Calculated properties

Task: estimate the r2SCAN result for Mn2MgCaO4 (Pc) (remark: without LO-TO splitting).
Answer: maximum zone-center phonon frequency (no LO-TO splitting) 547 1/cm

Task: estimate the r²SCANh result for 10H-SiC (P3m1) (remark: without LO-TO splitting).
Answer: maximum zone-center phonon frequency (no LO-TO splitting) 980 1/cm
Experimentally, SiC (3-layer polytype, F-43m) has a highest zone-centre phonon of 795 cm⁻¹ (Raman).

Q: What does PBEsol+U give for NaFe3S2O14H6 (C2) (remark: without LO-TO splitting)?
A: The maximum zone-center phonon frequency (no LO-TO splitting) is 3385 1/cm.

Q: What does r2SCAN give for VNbNiO6 (C2/m) (remark: without LO-TO splitting)?
A: The maximum zone-center phonon frequency (no LO-TO splitting) is 884 1/cm.

Q: What does r²SCAN+U give for Cu2MnTi2O8 (C2) (remark: without LO-TO splitting)?
A: The maximum zone-center phonon frequency (no LO-TO splitting) is 725 1/cm.

Q: What does r2SCAN give for PbIn2S4 (Pnma) (remark: without LO-TO splitting)?
A: The maximum zone-center phonon frequency (no LO-TO splitting) is 328 1/cm.

Q: What does r²SCANh give for GaSiAs (P2_12_12_1) (remark: without LO-TO splitting)?
A: The maximum zone-center phonon frequency (no LO-TO splitting) is 402 1/cm.

Task: estimate the r²SCANh result for Mo4SiO8 (F-43m) (remark: without LO-TO splitting).
Answer: maximum zone-center phonon frequency (no LO-TO splitting) 799 1/cm

Task: estimate the r2SCAN result for BaZnBO3F (P-6) (remark: without LO-TO splitting).
Answer: maximum zone-center phonon frequency (no LO-TO splitting) 1252 1/cm

Task: estimate the HSEsol result for AlIn2As3 (I-4m2) (remark: without LO-TO splitting).
Answer: maximum zone-center phonon frequency (no LO-TO splitting) 357 1/cm

Task: estimate the r2SCAN result for BaSO3 (R3m) (remark: without LO-TO splitting).
Answer: maximum zone-center phonon frequency (no LO-TO splitting) 935 1/cm

Task: estimate the HSEsol result for BeZnTe2 (I-42d) (remark: without LO-TO splitting).
Answer: maximum zone-center phonon frequency (no LO-TO splitting) 488 1/cm

Task: estimate the r²SCAN+U result for Ta2NiO6 (P4_2/mnm) (remark: without LO-TO splitting).
Answer: maximum zone-center phonon frequency (no LO-TO splitting) 886 1/cm

Task: estimate the r²SCAN+U result for Magnéli phase Ti5O9 (remark: without LO-TO splitting).
Answer: maximum zone-center phonon frequency (no LO-TO splitting) 784 1/cm

Q: What does HSE06 give for TiZr2N4 (Pnma) (remark: without LO-TO splitting)?
A: The maximum zone-center phonon frequency (no LO-TO splitting) is 840 1/cm.

Task: estimate the r²SCANh result for Au2AgNa3Se3 (P2_1/m) (remark: without LO-TO splitting).
Answer: maximum zone-center phonon frequency (no LO-TO splitting) 246 1/cm